Simulation summary

Compound; Symmetry; System; Functional; Result; experiment
ScGeSbTe4; I-4m2; -0.75% biaxial strain in the (001) plane; GGA-PBE; "a-axis lattice constant 5.988 Å; c 11.93 Å; mass density 5.819 g/cc; average nearest-neighbor distance 2.958 Å; minimum distance from Sc to its nearest neighbors 2.908 Å; longest Sc–neighbour distance in the first coordination sphere 2.994 Å"; -
MnFe2Ni9; Cmmm; at 9 GPa; GGA-PBEsol; "a-axis lattice constant 4.885 Å; cell length b 14.65 Å; c 3.451 Å; mass density 9.343 g/cc; average nearest-neighbor distance 2.428 Å; minimum distance from Mn to its nearest neighbors 2.442 Å"; -
trigonal Hf3TiNb2N6; P-3m1, No. 164; under biaxial strain of +1.5% in the (0001) plane; r²SCAN; "a-axis lattice constant 3.191 Å; c 15.17 Å; mass density 10.59 g/cc; average nearest-neighbor distance 2.222 Å; minimum distance from N to its nearest neighbors 2.212 Å; longest N–neighbour distance in the first coordination sphere 2.273 Å"; -
monoclinic Na2TiO3; C2/c, No. 15; -; GGA-PBEsol; "a-axis lattice constant 5.301 Å; cell length b 9.185 Å; c 10.90 Å; mass density 3.601 g/cc; average nearest-neighbor distance 2.070 Å; angle between the a and c axes of the conventional cell 99.67 deg"; Na2TiO3 (phase not stated): density 3.19 g/cm³
perovskite-type LaRh3B; -; 4 GPa; GGA-PBE; "a-axis lattice constant 4.259 Å; mass density 9.856 g/cc; average nearest-neighbor distance 2.306 Å; average Rh-site bond length (2 nearest neighbors) 2.129 Å"; LaRh3B (cubic perovskite, Pm-3m) at ambient pressure: a = 4.252 Å (300 K, powder XRD)
AlVGe2; R3m; at 10 GPa; GGA-PBEsol; "a-axis lattice constant 3.880 Å; c 14.97 Å; mass density 5.697 g/cc; average nearest-neighbor distance 2.437 Å; minimum distance from V to its nearest neighbors 2.463 Å; longest V–neighbour distance in the first coordination sphere 2.638 Å"; -
trigonal In6N2As3Sb; P3m1, No. 156; ε_[11-20] = -3%, uniaxial; DFT-LDA; "a-axis lattice constant 4.040 Å; c 20.50 Å; mass density 6.239 g/cc; average nearest-neighbor distance 2.383 Å; minimum distance from In to its nearest neighbors 2.121 Å; longest In–neighbour distance in the first coordination sphere 2.625 Å"; -
tetragonal BaFe2S4; I4/m, No. 87; -; DFT-LDA; "a-axis lattice constant 7.272 Å; c 4.954 Å; mass density 4.782 g/cc; average nearest-neighbor distance 2.246 Å; minimum distance from Fe to its nearest neighbors 2.090 Å; longest Fe–neighbour distance in the first coordination sphere 2.090 Å"; -